Computed values

Formula & Space group & Case & expt. & Method & Remark & Highest phonon wavenumber at q = 0 (without LO–TO splitting) [cm-1] \\
\hline
CaCdO2 & P4/mmm & - & - & LDA & without LO-TO splitting & 416 \\
BN & - & nanosheet, in-plane strain: +3%, biaxial & - & Tersoff (force field) & without LO-TO splitting & 1485 \\
Mg4GeHfO8 & P3m1 & - & - & SevenNet-0 (machine-learned potential) & without LO-TO splitting & 750 \\
Co2NiCu & Cm & - & - & MACE-MPA-0 (machine-learned potential) & without LO-TO splitting & 263 \\
WTaCSi & R3m & - & - & MACE-MPA-0 (machine-learned potential) & without LO-TO splitting & 444 \\
SnZnTe2 & - & nanosheet, in-plane strain: +1.5%, biaxial & - & PBEsol & without LO-TO splitting & 206 \\
Hg2SeTe & R3m & - & - & PET-OMAD-S+D3(BJ) (machine-learned potential) & without LO-TO splitting & 170 \\
Sn2GeSe6 & - & nanosheet, in-plane strain: +3%, biaxial & - & PBE & without LO-TO splitting & 252 \\
PbCaTa2O6 & I-42m & - & - & MACE-MPA-0 (machine-learned potential) & without LO-TO splitting & 629 \\
CsBa2PI2 & P-6m2 & shear strain of +1.12% between the [0001] and [11-20] directions & - & LDA & without LO-TO splitting & 228 \\
Li2ClF & P4/mmm & - & - & PET-OMAD-S (machine-learned potential) & without LO-TO splitting & 502 \\
Na2O & Pn-3m & - & - & PBEsol & without LO-TO splitting & 432 \\
WIrO6 & P4/mmm & - & - & PET-MAD-S 1.6 (machine-learned potential) & without LO-TO splitting & 980 \\
Sn2SSe & Pmn2_1 & - & - & r2SCAN+rVV10 & without LO-TO splitting & 264 \\
CdHgTe2 & P-4m2 & - & - & Stillinger-Weber (force field) & without LO-TO splitting & 194 \\
Ca2BrI3 & P3m1 & - & - & PBE+D3(BJ) & without LO-TO splitting & 231 \\
AlCu & R-3m & - & - & PBE & without LO-TO splitting & 294 \\
ZrO2 & P4_2/nmc & P = 2.5 GPa & ZrO2 (tetragonal, P42/nmc) at ambient pressure: highest zone-centre phonon 648 cm⁻¹ (powder, Raman spectroscopy) & PBE & without LO-TO splitting & 635 \\
O3-NaScO2 & - & under uniaxial strain of +2.4% in the [0001] direction & - & PBE & without LO-TO splitting & 511 \\
LiAuPbN2 & P-4m2 & - & - & PBEsol & without LO-TO splitting & 463 \\
SnSiO4 & P2_1 & - & - & MACE-MPA-0 (machine-learned potential) & without LO-TO splitting & 1037 \\
Mn2CoCuSb2 & R3m & - & - & PET-OMat-S (machine-learned potential) & without LO-TO splitting & 235 \\
MoSe2 & - & sheet, +1% uniaxial strain in its plane, at right angles to a shortest lattice vector & - & Stillinger-Weber (force field) & without LO-TO splitting & 404 \\
AgCuCl2 & P3m1 & P = 6 GPa & - & PET-OMAD-S (machine-learned potential) & without LO-TO splitting & 350 \\
fluorite-type PbF2 & - & - & highest zone-centre phonon 257 cm⁻¹ (300 K, Raman scattering) & PBE & without LO-TO splitting & 237 \\
CsCl-type CsBr & Pm-3m & -1.2% biaxial strain in the (110) plane & unstrained CsBr (Pm-3m): highest zone-centre phonon 76.39 cm⁻¹ (measured phonon dispersion) & PET-OMAD-S (machine-learned potential) & without LO-TO splitting & 76 \\
zinc blende AlN & - & (001) plane strained biaxially by +1.6% & AlN (F-43m): highest zone-centre phonon 646 cm⁻¹ (film, infrared spectroscopic ellipsometry) & PBE & without LO-TO splitting & 626 \\
CuNi3Al4 & P4/mmm & - & - & SevenNet-0 (machine-learned potential) & without LO-TO splitting & 328 \\
LuTiTeO6 & P312 & - & - & MACE-MPA-0 (machine-learned potential) & without LO-TO splitting & 630 \\
Hg2Cd2O3S & P4/mmm & - & - & MACE-MPA-0 (machine-learned potential) & without LO-TO splitting & 461 \\
Na2TiMoO6 & P4/mmm & - & - & PBE & without LO-TO splitting & 770 \\
Ge2Sn & P-3m1 & - & - & PBE & without LO-TO splitting & 240 \\